## hexagonal InGaO3
HSE06 hybrid DFT results
remark: without LO-TO splitting
maximum zone-center phonon frequency (no LO-TO splitting): 680 cm⁻¹

## triclinic Al2Si2S3O3 (P1)
HISS results
remark: doubtful
conduction-band effective mass: 0.48 m0

## ZnPb2S3 (Immm)
DFT (PBEsol) results
theoretical band gap: 0.00 eV

## monoclinic barium thallium indium antimonide (Ba2TlInSb2) (Cm)
HISS+SOC results
remark: doubtful: it includes the strain energy of another functional's geometry
mixing energy relative to BaTlSb and BaInSb in the P63mc structure: 0.632 meV/atom

## monoclinic Cs5HBr3F (Cm)
DFT (PBEsol) results
VRH shear modulus G: 5.32 GPa
Young's modulus (Voigt–Reuss–Hill average): 13.68 GPa
maximum zone-centre vibrational frequency of the computational cell: 512.9 cm⁻¹
mixing energy relative to Cs5HF4 and Cs5HBr4 in the C2/m structure: 25.36 meV/atom
Poisson's ratio from the Hill-averaged bulk and shear moduli: 0.284
polycrystalline P-wave velocity: 2.127 km s⁻¹

## cubic Ca-Y-Zn compound CaYZn2 (Fm-3m)
HSE06 hybrid DFT results
theoretical band gap: 0.00 eV

## trigonal titanium niobium gallium carbide (TiNbGaC) (P-3m1)
PET-OMat-S (machine-learned potential) results
min. optical phonon freq. at Γ (imag. as negative): 85.29 cm⁻¹

## tetragonal ordered Mg0.25Cd0.25Hg0.5S (I-42m)
SOGGA11 results
theoretical direct band gap: 1.539 eV

## monoclinic ordered Ba0.5Sr0.5LuSe3 (Cm)
MACE-MPA-0+D3(BJ) (machine-learned potential) results
incompressibility: 30 GPa

## Al2CO (I-42d)
DFT-LDA results
formation energy: -1.41 eV per atom

## MgO (Fm-3m), +3.6% biaxial strain in the (110) plane, other dimensions held
HSE06 hybrid DFT results
theoretical band gap: 5.73 eV
expt.: unstrained MgO (rocksalt, Fm-3m): band gap 7.5 eV (approximate value)

## rhombohedral rubidium zirconium chloride (Rb2ZrCl6) (R-3)
vdW-DF-cx results
theoretical direct band gap: 3.394 eV

## chalcopyrite AgGaTe2, -1.5% [110] uniaxial strain
HSE06 hybrid DFT results
remark: without LO-TO splitting
maximum zone-center phonon frequency (no LO-TO splitting): 205 cm⁻¹

## orthorhombic N3Cl (Cmc21)
DFT-LDA results
min. optical phonon freq. at Γ (imag. as negative): 73.89 cm⁻¹

## monoclinic ordered CaGe2As0.5P1.5 (Pm)
SCAN+rVV10 results
remark: doubtful: it includes the strain energy of another functional's geometry
formation energy: -0.46 eV per atom

## AgCd2GaS4 (I-42m)
r2SCAN meta-GGA results
volume: 23.4 Å³/atom
expt.: AgCd2GaS4 (Pmn21): volume 23.30 Å³/atom (293 K, diffraction)

## Rb2AuF (R-3m)
GAM results
volume: 32.8 Å³/atom

## rhombohedral scandium telluride (Sc4Te3) (R-3m)
vdW-DF2 results
formation energy: -0.80 eV per atom

## monoclinic lithium indium oxide (Li5InO4) (P2/m)
MS-PBEl results
volume: 9.3 Å³/atom

## orthorhombic ordered Hf2Te0.25Se0.25S0.5 (Imm2)
DFT (PBEsol) results
density of states within about 0.4 eV of the Fermi energy: 0.444 states/eV per atom
VRH shear modulus G: 75.82 GPa
Young's modulus (Voigt–Reuss–Hill average): 190.2 GPa
maximum zone-centre vibrational frequency of the computational cell: 321.6 cm⁻¹
mixing energy relative to Hf4SeS and Hf4TeS in the P-6m2 structure: 13.16 meV/atom
Poisson's ratio from the Hill-averaged bulk and shear moduli: 0.254

## tetragonal B3N2P (I-4m2)
PET-MAD-S 1.6 (machine-learned potential) results
remark: without LO-TO splitting
maximum zone-center phonon frequency (no LO-TO splitting): 1052 cm⁻¹

## trigonal hafnium manganese sulfide (HfMn2S6) (P-3m1)
r²SCAN+rVV10 results
remark: doubtful
min. optical phonon freq. at Γ (imag. as negative): 24.23 cm⁻¹

## hexagonal tin lead silicide (Sn2PbSi) (P-6m2)
HSE06 hybrid DFT results
density of states within about 0.2 eV of the Fermi energy: 0.142 states/eV per atom

## tetragonal InPO4 (I-4)
MACE-MPA-0 (machine-learned potential) results
volume: 18.6 Å³/atom
expt.: InPO4 (Cmcm): volume 11.75 Å³/atom (diffraction)

## Hg3S2Te (P3m1)
PET-OMat-S+D3(BJ) (machine-learned potential) results
volume: 28.9 Å³/atom

## trigonal SnZr3STe7 (P3m1), under biaxial strain of -3.6% in the (0001) plane, other dimensions fixed
r²SCAN+rVV10 results
density of states within about 0.4 eV of the Fermi energy: 0.325 states/eV per atom
energy difference ΔE with respect to the unstrained lattice: 28.00 meV/atom
average in-plane stress (tensile positive): -4.158 GPa

## orthorhombic Y4Se3O4 (Amm2)
DFT (PBEsol) results
min. optical phonon freq. at Γ (imag. as negative): 40.17 cm⁻¹

## tetragonal Nb-Ru-Al compound NbRuAl2 (P4/mmm)
HSE06 hybrid DFT results
theoretical band gap: 0.00 eV

## rhombohedral Bi2Se3 (R-3m), -1.2% uniaxial strain along [11-20]
sX-LDA results
theoretical direct band gap: 0.649 eV
expt.: unstrained Bi2Se3 (tetradymite, R-3m): band gap 0.27 eV (298 K)

## NbRu5 (P-62m)
HSE06 hybrid DFT results
C33: 588.3 GPa
C44: 169.8 GPa
Poisson's ratio from the Hill-averaged bulk and shear moduli: 0.277
polycrystalline P-wave velocity: 6.711 km s⁻¹
transverse sound velocity vt of the polycrystalline aggregate: 3.725 km s⁻¹
Debye temperature ΘD from the average sound velocity: 513.5 K

## tetragonal europium carbide (EuC2) (I4/mmm)
DFT (PBEsol) results
a-axis length: 3.809 Å
length of lattice vector c: 6.412 Å
mass density: 6.282 g/cc
mean nearest-neighbor separation: 1.708 Å

## monoclinic Al2Si2O7 (C2/m)
r²SCAN-L results
volume: 9.8 Å³/atom